With DFT (PBE), we obtain for Sb substituting for Ge (site 1 of 2) in GeSe2 (Fdd2) (16.7% Sb) a lattice parameter along the a axis of 12.31 Å, a unit cell dimension b of 24.77 Å, a length of lattice vector c of 7.764 Å, a mean distance between the dopant and its 4 nearest neighbours of 2.732 Å and a change in average atomic volume of -3.585 %.
With DFT-LDA, we obtain for the Si_Ga defect in ordered Ga₀.₅Al₀.₅N (P3m1, #156) (substituted fraction x = 1/9) a lattice parameter along the a axis of 3.124 Å, a length of lattice vector c of 5.063 Å, a mean distance between the dopant and its 4 nearest neighbours of 1.769 Å and a change in average atomic volume of 0.072 %.
With r2SCAN meta-GGA, we obtain for Na3SbS4 (I-43m) a lattice parameter along the a axis of 7.177 Å, a crystallographic density D_x of 2.865 g/cm^3, a nearest-neighbor distance averaged over all atoms of 2.570 Å and an average distance from Na to its 4 nearest neighbors of 2.943 Å. Measurements on Na3SbS4 (I-43m) find a = 7.191 Å (cubic).
Calculations on the B_Si defect in alpha-cristobalite silicon(IV) oxide (12.5% B substitution) with DFT (PBEsol) yield a lattice parameter along the a axis of 4.956 Å, a length of lattice vector c of 6.826 Å, a mean distance between the dopant and its 4 nearest neighbours of 1.455 Å and a change in average atomic volume of -6.423 %.
Calculations on W substituting for V in V2NbC3 (P-3m1) (25% W) with DFT (PBE) yield a lattice parameter along the a axis of 3.058 Å, a length of lattice vector c of 7.429 Å, a mean distance between the dopant and its 6 nearest neighbours of 2.171 Å and a change in average atomic volume of 2.642 %.
Calculations on TiAlO₃ (R3c, #161) with DFT-LDA yield a lattice parameter along the a axis of 4.913 Å, a length of lattice vector c of 13.20 Å, a crystallographic density D_x of 4.436 g/cm^3, a nearest-neighbor distance averaged over all atoms of 1.880 Å and a minimum distance between any two atoms of 1.854 Å.
With DFT (PBEsol), we obtain for B₆P (boron subphosphide) (R3̄m, #166) a lattice parameter along the a axis of 5.971 Å, a length of lattice vector c of 11.79 Å, a crystallographic density D_x of 2.622 g/cm^3, a nearest-neighbor distance averaged over all atoms of 1.762 Å and an average distance from P to its 3 nearest neighbors of 1.909 Å. When it is measured, a = 5.989, c = 11.859 Å (powder X-ray diffraction) and the density is 2.6 g/cm³ (crystal or theoretical maximum density).
Calculations on the Br_I defect in double perovskite Ba₂AgO₆I (substituted fraction x = 1/4) with DFT (PBEsol) yield a lattice parameter along the a axis of 8.365 Å, a mean distance between the dopant and its 6 nearest neighbours of 1.875 Å and a change in average atomic volume of -1.821 %.
Calculations on Nb₂Ti₂CN₃ (Cmmm, #65) with DFT (PBEsol) yield a lattice parameter along the a axis of 6.103 Å, a unit cell dimension b of 8.657 Å and a length of lattice vector c of 3.057 Å.
Calculations on the Ag_Zn defect in ordered Cd₀.₇₅Zn₀.₂₅S₀.₅Se₀.₅ (P3m1, #156) (substituted fraction x = 1/4) with r2SCAN meta-GGA yield a lattice parameter along the a axis of 4.150 Å, a length of lattice vector c of 13.82 Å, a mean distance between the dopant and its 4 nearest neighbours of 2.599 Å and a change in average atomic volume of 0.602 %.
With DFT (PBEsol), we obtain for ordered In₀.₅Al₁.₅O₃ (R3̄, #148) a lattice parameter along the a axis of 4.880 Å and a length of lattice vector c of 15.23 Å.
Calculations on Hf substituting for Y (site 1 of 2) in Y2GaAlO6 (R3) (1 in 8) with DFT (PBEsol) yield a lattice parameter along the a axis of 5.276 Å, a length of lattice vector c of 14.12 Å, a mean distance between the dopant and its 6 nearest neighbours of 2.172 Å and a change in average atomic volume of -1.193 %.
Calculations on LiPSe₂ (C2/m, #12) with DFT (PBEsol) yield a lattice parameter along the a axis of 7.587 Å, a unit cell dimension b of 7.633 Å, a length of lattice vector c of 5.459 Å, a crystallographic density D_x of 4.130 g/cm^3, a nearest-neighbor distance averaged over all atoms of 2.386 Å and an average distance from P to its 3 nearest neighbors of 2.353 Å.
Calculations on the Ti_Zr defect in AuBe5-type ZrNi₅ (F4̄3m, #216) (substituted fraction x = 1/4) with DFT (PBE) yield a lattice parameter along the a axis of 6.673 Å, a mean distance between the dopant and its 16 nearest neighbours of 2.763 Å and a change in average atomic volume of -1.473 %.
Calculations on Lu2Pd2In (P4/mbm) with r2SCAN meta-GGA yield a lattice parameter along the a axis of 7.622 Å, a length of lattice vector c of 3.598 Å, a crystallographic density D_x of 10.77 g/cm^3, a nearest-neighbor distance averaged over all atoms of 2.832 Å and a minimum distance between any two atoms of 2.778 Å.
With DFT (PBE), we obtain for GeSi₃C₃Sn (P3m1, #156) a lattice parameter along the a axis of 3.382 Å, a length of lattice vector c of 11.53 Å, a crystallographic density D_x of 4.530 g/cm^3, a nearest-neighbor distance averaged over all atoms of 2.003 Å and a minimum distance between any two atoms of 1.858 Å.
With PBE+D3(BJ), we obtain for P substituting for S (site 3 of 4) in VW2NbS8 (Pmm2) (1 in 16) a lattice parameter along the a axis of 3.199 Å, a unit cell dimension b of 11.77 Å, a length of lattice vector c of 5.538 Å, a mean distance between the dopant and its 3 nearest neighbours of 2.427 Å and a change in average atomic volume of -0.708 %.
With DFT (PBE), we obtain for MnNiAgGa (P4mm) a lattice parameter along the a axis of 2.870 Å, a length of lattice vector c of 6.907 Å, a crystallographic density D_x of 8.500 g/cm^3, a nearest-neighbor distance averaged over all atoms of 2.578 Å and a minimum distance between any two atoms of 2.463 Å.
With r2SCAN meta-GGA, we obtain for NaBiF₄ (sodium bismuth tetrafluoride) (R3̄m, #166) a lattice parameter along the a axis of 4.063 Å, a length of lattice vector c of 18.66 Å, a crystallographic density D_x of 5.751 g/cm^3, a nearest-neighbor distance averaged over all atoms of 2.338 Å and a minimum distance between any two atoms of 2.229 Å.
With DFT (PBE), we obtain for As substituting for Se (next to 2 Cd and 2 Hg) in Cd3HgS2Se2 (Pmm2) (1 in 8) a lattice parameter along the a axis of 4.275 Å, a unit cell dimension b of 8.550 Å, a length of lattice vector c of 6.145 Å, a mean distance between the dopant and its 4 nearest neighbours of 2.601 Å and a change in average atomic volume of -0.206 %.
With DFT (PBE), we obtain for InGaAlN₃ (Cm, #8) a lattice parameter along the a axis of 12.23 Å, a unit cell dimension b of 3.294 Å, a length of lattice vector c of 7.855 Å, a crystallographic density D_x of 5.514 g/cm^3, a nearest-neighbor distance averaged over all atoms of 1.958 Å and a conventional unit-cell parameter β of 105.1 deg.
Calculations on the B_C defect in TiMoC (P3m1, #156) (substituted fraction x = 1/9) with DFT (PBE) yield a lattice parameter along the a axis of 3.020 Å, a length of lattice vector c of 4.830 Å, a mean distance between the dopant and its 6 nearest neighbours of 2.166 Å and a change in average atomic volume of 0.505 %.
With DFT (PBE), we obtain for ordered Mg₀.₅Zn₀.₅S₀.₅Se₀.₅ (P3m1, #156) a lattice parameter along the a axis of 4.034 Å and a length of lattice vector c of 6.642 Å.
With r2SCAN meta-GGA, we obtain for the Sn_As defect in c-boron monoarsenide (substituted fraction x = 1/27) a lattice parameter along the a axis of 4.804 Å, a mean distance between the dopant and its 4 nearest neighbours of 2.209 Å and a change in average atomic volume of 1.097 %.